Computed values

Ca6Te5Se [C2/m], (10-1)-oriented surface, terminated by Ca over Ca4Te5Se, from the bulk band edges by HSE06 => E_vac − E_CBM 2.6 eV
In0.375Ga0.625Se [R3m], random mixed crystal by HSE06 => calculated band gap with SOC 1.50 eV, calculated band-gap bowing 0.26 eV
CuO [P42/mmc], (201)-oriented surface, terminated by O over Cu and, on the other side, terminated by Cu over O by r²SCAN => average surface energy 1.07 J/m², mean direction-averaged surface stress (tensile positive) 2.0 N/m
BaMnAsF [P4/nmm] by r²SCAN => volume 22 Å³/atom
V2SiO4 [Pnma], (110) surface, ending in 2 O over SiO, from the bulk band edges by HSE06 => E_vac − E_CBM 2.3 eV
BaNpO2(PO4)·H2O [P21/c], (011)-oriented surface, terminated by H (out of OH) over O (out of OH), NpO2 (out of NpO2H), O, H (out of NpO2H), H, H (out of OH), O (out of OH) and P, from the bulk band edges by r²SCAN => ionization energy 4.8 eV
NbO2 [C2/m] by r²SCAN => volume 14 Å³/atom; vs expt.: NbO2 (I41/a): volume = 11.68 Å³/atom (diffraction)
BaTi4O9 [Pmmn], O vacancy, site 4e at 0.25 0.6 0.94 by r²SCAN with HSE06 band edges (remark: further charges may be stable) => FWHM at 300 K of the luminescence from hole capture by a centre of charge +1 0.69 eV
MnSc2Se4 [Fd-3m], (110)-oriented surface, terminated by a half layer of Sc over Se, from the bulk band edges by r²SCAN => ionization energy 5.6 eV
stibioclaudetite (SbAsO3) [P21/c], Se_As defect, defect formation energy minimized over growth conditions by r²SCAN+rVV10 with HSE06 band edges => formation energy at the VBM for charge state +1 0.04 eV, formation energy at the VBM for charge state 0 3.06 eV, formation energy at the VBM for charge state -1 5.21 eV, formation energy at the VBM for charge state -2 8.76 eV, formation energy at the VBM for charge state -3 11.97 eV
HfZrO4 [Pc], Mg on Hf's site next to Ti on Hf's site, an ordered alloy by PBE0 (remark: the host may rearrange around Mg_Hf(0)) => pair binding energy (positive = bound) for Mg_Hf⁰ + Ti_Hf⁰ → (Mg_Hf-Ti_Hf)⁰ 0.38 eV
Ag2Ga2SeS3 [C2], Mg_Ga defect by r²SCAN with HSE06 band edges => trap level Et − Ev (0/−) 0.08 eV, trap depth Ec − Et (0/−) 1.95 eV